{"formula": "CaINSr", "sg": "R3m, rhombohedral", "xc": "r²SCAN", "CBM effective mass [m0]": 0.53}
{"formula": "CoO₆Sr₃", "sg": "C2/m, monoclinic", "xc": "r²SCAN", "crystallographic density Dx [g cm⁻³]": 5.028, "average nearest-neighbor distance [angstrom]": 2.025, "length of lattice vector a [angstrom]": 9.795, "b-axis lattice constant [angstrom]": 5.678, "lattice parameter c [angstrom]": 5.922, "lattice angle β of the conventional cell [°]": 123.1}
{"formula": "As₅In₈PSb₂", "sg": "R3m, rhombohedral", "xc": "PET-OMAD-S+D3(BJ) (machine-learned potential)", "average volume per atom [Å³ per atom]": 28.4}
{"formula": "Ba₄Br₃H₄I", "sg": "I4mm, tetragonal", "xc": "GGA-PBEsol", "static dielectric constant κ": 9.8}
{"formula": "AuSb₂Sn", "sg": "Cmmm, orthorhombic", "xc": "PET-MAD-S 1.6 (machine-learned potential)", "average volume per atom [Å³ per atom]": 26.0}
{"formula": "Heusler InPd₂Zr", "xc": "LDA", "E_f [eV/atom]": -0.75}
{"formula": "MoPt", "sg": "Pmma", "xc": "v2-sregTM", "computed E_gap [eV]": 0.00}
{"formula": "NiGaSb", "sg": "R-3m", "xc": "GGA-PBEsol", "electrical resistivity at 300 K [uOhm cm]": 15.1}
{"formula": "BaMg2H6", "sg": "P4/mmm", "xc": "AM05+SOC", "remark": "without LO-TO splitting", "highest Γ-point phonon frequency [1/cm]": 1734}
{"formula": "2H-silver aluminate", "xc": "r²SCAN", "average volume per atom [Å³ per atom]": 11.0, "experiment": "volume 11.09 Å³/atom (diffraction)"}
{"formula": "RhCd2Zn3", "sg": "P4/mmm", "xc": "HISS", "near-Fermi-level density of states (DOS, window half-width ≈ 0.4 eV) [states/eV per atom]": 0.247}
{"formula": "AgBaMg", "sg": "P4/nmm, tetragonal", "xc": "v2-sregTM", "remark": "doubtful: the average over energy may be far from the value at the Fermi level itself, and can even change the other way", "near-Fermi-level density of states (DOS, window half-width ≈ 0.2 eV) [states/eV per atom]": 0.832}
{"formula": "AlNiPdZr", "sg": "F4̄3m, cubic", "xc": "r2SCAN+rVV10", "near-Fermi-level density of states (DOS, window half-width ≈ 0.2 eV) [states/eV per atom]": 0.705, "avg. Fermi velocity vF [10⁵ m/s]": 3.831}
{"formula": "AgHf₄Rh", "sg": "P4/mmm, tetragonal", "xc": "MS0", "average volume per atom [Å³ per atom]": 19.1}
{"formula": "CoF3", "sg": "R-3c", "xc": "PBEsol+DMFT", "largest lasting magnetic moment of any d shell in the paramagnetic regime [Bohr magnetons]": 3.809, "max. instantaneous d moment [Bohr magnetons]": 3.831}
{"formula": "Ta3Ti2N5", "sg": "P-6m2", "xc": "LDA", "magnetic moment [Bohr magnetons per atom]": 0.00}